Simulation summary

[PBEsol] GaP₂Tl in R3m, using the TlInP₂ cell parameters: lowest zone-center optical phonon frequency (negative if imaginary) = 55.71 cm⁻¹
[PBE] InN₄Sc₃ in C2/m, +1.5% biaxial strain parallel to (001): lowest zone-center optical phonon frequency (negative if imaginary) = 115.0 cm⁻¹, orientationally averaged electronic relative permittivity ε_r,∞ = 9.739, directionally averaged long-wavelength refractive index = 3.121
[PBE] CCa₂O₆Si in R32: lowest zone-center optical phonon frequency (negative if imaginary) = 127.6 cm⁻¹
[PBE] AlCo₂Nb in P4/mmm: N(E) within ~0.2 eV of E_F = 0.751 states/eV per atom, ⟨v_F⟩ = 3.754 10⁵ m/s
[r2SCAN] Al6NP3Sb2 in P3m1, at 4.5 GPa: volume = 20 Å3/atom
[r2SCAN+rVV10] Mo₃Se₈W in Pmm2, -1.5% biaxial strain parallel to (010): theoretical E_gap = 1.1 eV
[SevenNet-l3i5 (machine-learned potential)] SmPtGa3 in I-4m2 (remark: not the ground state): E_f = -0.7 eV/atom
[PBEsol] Hf₆N₈TaZr in Fmm2, +1% biaxial strain parallel to (100): N(E) within ~0.4 eV of E_F = 0.275 states/eV per atom, energy difference ΔE with respect to the unstrained lattice = 4.273 meV atom⁻¹, direction-averaged in-plane stress σ_ip (positive for tension) = 6.121 GPa
[r2SCAN] Ge₅S₂Se₃ in C2/m, under an applied pressure of 1 GPa: longest center-to-vertex distance in the S coordination polyhedron = 2.735 Å, volumetric strain = -1.515 %
[PBE] Nb3V3As2 in R32, +0.8% uniaxial strain along [11-20]: unit-cell parameter a = 7.012 Å, cell length c = 8.550 Å, calculated density = 7.914 g/cm3, mean nearest-neighbor separation = 2.539 Å, distance from arsenic to the closest atom in its first coordination shell = 2.718 Å, longest center-to-vertex distance in the As coordination polyhedron = 2.814 Å
[MACE-MPA-0 (machine-learned potential)] O₄TaY in P4̄m2, under an applied pressure of 9 GPa: volume = 11 Å3/atom; vs observed: O4TaY (P2/c) at ambient pressure: volume 12.25 Å³/atom (diffraction)
[PBE] B2 AlCo in Pm3̄m: incompressibility = 180 GPa; vs observed: bulk modulus 162 GPa
[PBE+D3(BJ)] S₂Se₄VZr₂ in C2/m: volume = 22 Å3/atom
[MACE-MPA-0 (machine-learned potential)] CoMn in P3̄m1: volume = 11 Å3/atom
[PBE] MoN₂Zr in P6̄m2: volume = 13 Å3/atom
[PBEsol+D3(BJ)] Ag₂F₅Li₃ in Immm, -0.8% biaxial strain parallel to (001): electron band mass = 0.87 m_0